TiSiO4 (P63mc), +1% biaxial strain in the (0001) plane by DFT-PBE -> volume 21.2 Å^3/atom
TaBi2Se3 (P3m1, No. 156) by PBE+D3(BJ) -> calculated density 9.358 g/cm3, ⟨d_NN⟩ 2.766 angstrom, a 3.585 angstrom, unit cell dimension c 26.65 angstrom, mean distance between the Ta site and its first-shell neighbors 2.615 angstrom
akimotoite (MgSiO3) (R-3, No. 148), uniaxial [0001] strain of +1% by DFT-PBE -> computed lowest direct bandgap 6.259 eV [lab value: unstrained MgSiO3 (enstatite, Pbca): band gap = 8.8 eV (300 K, normal-incidence specular reflectance)]
Cu by PBE+D3(BJ) -> volume 11.3 Å^3/atom [lab value: volume = 11.60 Å³/atom (diffraction)]
PtTaS4 (P2/m, No. 10), under 1 GPa pressure by optB88-vdW -> electronic DOS in a window of about ±0.2 eV centered on the Fermi energy 0.572 states/eV per atom
PtHfSi2 (Pmc21, No. 26) by DFT (LDA) (remark: doubtful: it relaxed to a cell whose proportions differ from the given one's by over 8%) -> electronic DOS in a window of about ±0.2 eV centered on the Fermi energy 0.467 states/eV per atom
B1 AlN, biaxially strained by -1% in the (001) plane by PET-MAD-S 1.6+D3(BJ) (machine-learned potential) -> ΔE vs. the undeformed cell 2.384 meV per atom, direction-averaged in-plane stress σ_ip (positive for tension) -4.861 GPa
chalcopyrite InAgS2, biaxially strained by -3% in the (110) plane by optB88-vdW -> lowest zone-center optical phonon frequency (negative if imaginary) 17.96 cm⁻¹
TiRuBa2O6 (P4/mmm, No. 123) by DFT-r2SCAN (remark: doubtful) -> degree of spin polarisation around E_F -83.75 %, largest single-site spin moment (m_max) 1.116 μ_B
cristobalite-type BPO4 (I-4) by WC -> computed lowest direct bandgap 7.544 eV
ZnCd3Te4 (Cm, No. 8) by DFT (LDA) -> volume 32.1 Å^3/atom
Ga2PAs (Cmm2), -3% uniaxial strain along [100] by DFT-PBEsol -> maximum first-shell As–neighbour separation r_max 2.443 angstrom, average strain perpendicular to the loading direction 0.686 %
trigonal Te, biaxially strained by -0.75% in the (10-10) plane by DFT-PBEsol -> volume 32.9 Å^3/atom [lab value: unstrained Te (P3121): volume = 33.94 Å³/atom (diffraction)]
Ti2SrBaO6 (P4/mmm, No. 123) by DFT-PBEsol (remark: doubtful) -> harmonic average of the effective mass of holes over crystal directions 1.137 mₑ
Co6ZnGeC2 (P4/mmm) by DFT-r2SCAN -> volume 10.1 Å^3/atom
Ge2SbGaTe5 (P3m1, No. 156), -4.5% biaxial strain in (0001), no Poisson relaxation by rev-vdW-DF2 (remark: doubtful) -> electronic DOS in a window of about ±0.2 eV centered on the Fermi energy 0.340 states/eV per atom
TiZrPb2O6 (Pmm2, No. 25), biaxially strained by -0.5% in the (100) plane by DFT-PBEsol -> computed lowest direct bandgap 2.237 eV
PbZnSe2 (P-6m2) by DFT-HSE06 (remark: doubtful: the step to a band edge, which was taken from another method's bands, may not hold here) -> computed lowest direct bandgap 0.629 eV
GaRuBi2O6 (P4/mmm, No. 123), under 8 GPa pressure by PBE+U -> total magnetic moment per atom 0.11 μ_B/atom
filled skutterudite Fe4SrSb12 by RPBE -> computed E_g 0.00 eV [lab value: band gap = 0 eV (filled skutterudite, a metal, no gap)]
ZrTi3CrN5 (I4mm, No. 107), -2.4% biaxial strain in (001), no Poisson relaxation by DFT-PBEsol -> total magnetic moment per atom 0.22 μ_B/atom
TaLi5O5 (C2/m, No. 12) by DFT-PBE -> a 9.820 angstrom, lattice parameter b 4.024 angstrom, unit cell dimension c 5.847 angstrom, calculated density 4.486 g/cm3, ⟨d_NN⟩ 1.974 angstrom, β (conventional cell) 108.7 deg
Zr3SrBa2O9 (Pmm2, No. 25) by rigid-ion Morse (force field) (remark: doubtful) -> volume 14.6 Å^3/atom
ScInB2S6 (R-3, No. 148) by PET-OMat-S+D3(BJ) (machine-learned potential) -> isotropic shear modulus μ (Hill approximation) 32.50 GPa, E_VRH 85.27 GPa, C11 141.8 GPa, C12 61.00 GPa, C13 53.27 GPa, C33 86.08 GPa